DFT results

When NbVFe2Sb2 (space group P-4m2) is calculated with DFT (PBEsol), the directionally averaged lattice thermal conductivity κL at 300 K is 17.95 W/m·K, the lattice thermal conductivity perpendicular to the c axis at 300 K is 18.91 W/m·K, the lattice thermal conductivity parallel to c (300 K) is 16.03 W/m·K and the directionally averaged lattice thermal conductivity at 300 K without isotope scattering is 18.07 W/m·K. We ran r2SCANh on AlInPAs (space group Pmm2) (biaxially strained by -3.6% in the (010) plane) and found that its theoretical bandgap is 1.65 eV. We ran r2SCAN+D3(BJ) on VMo6 (space group R-3m) and found that its N(E) within ~0.2 eV of EF is 0.493 states/eV per atom. When PbHgF6 (space group R-3) is calculated with DFT (PBEsol) (remark: doubtful), the ρ is 6.493 g/cm3, the cell length a is 5.468 Å and the unit-cell edge length c is 15.46 Å. We ran AM05 on TaNb4VC3 (space group P3m1) and found that its theoretical bandgap is 0.00 eV. We ran DFT (PBEsol) on Al3N2P (space group P31m) and found that its effective mass of electrons is 0.24 m_e. When AlYH6 (space group R-3m) is calculated with DFT (PBEsol), the V/N is 8.3 A^3/atom. We ran DFT (PBEsol) on MgBe3Se4 (space group P-43m) and found that its optical anisotropy Δn (ne − no) is 0.000. We ran DFT (r2SCAN) on Ni2PdS4 (space group Cmmm) and found that its cell length a is 6.682 Å, its b-axis lattice constant is 9.547 Å, its unit-cell edge length c is 3.427 Å, its ρ is 5.348 g/cm3, its average nearest-neighbor distance is 2.368 Å and its smallest first-neighbour distance of sulfur is 2.356 Å. We ran PET-OMat-S (machine-learned potential) on body-centered tetragonal indium (biaxially strained by -1.5% in the (100) plane) and found that its V/N is 26.9 A^3/atom. Experimentally, unstrained In (I4/mmm) has a volume of 26.14 Å³/atom (diffraction). When BeHg4S4Te (space group Imm2) is calculated with PET-MAD-S 1.6 (machine-learned potential) (remark: without LO-TO splitting), the highest phonon wavenumber at q = 0 (without LO–TO splitting) is 478 cm-1. We ran DFT (r2SCAN) on Fe2YGeSi (space group I4mm) (biaxially strained by +0.75% in the (001) plane) (remark: doubtful: it relaxed to a cell whose proportions differ from the given one's by over 8%; without LO-TO splitting) and found that its highest phonon wavenumber at q = 0 (without LO–TO splitting) is 373 cm-1.